First-principles data

Crystal & Space group & lab value & Functional & Volume [Å^3/atom] \\
\hline
TiS2 & P21/c & TiS2 (C2/m): volume = 39.12 Å³/atom (diffraction) & CHGNet 0.3.0 (machine-learned potential) & 18 \\
TiRhAs & F-43m, No. 216 & TiRhAs (Pnma): volume = 14.88 Å³/atom (diffraction) & PBEsol & 16 \\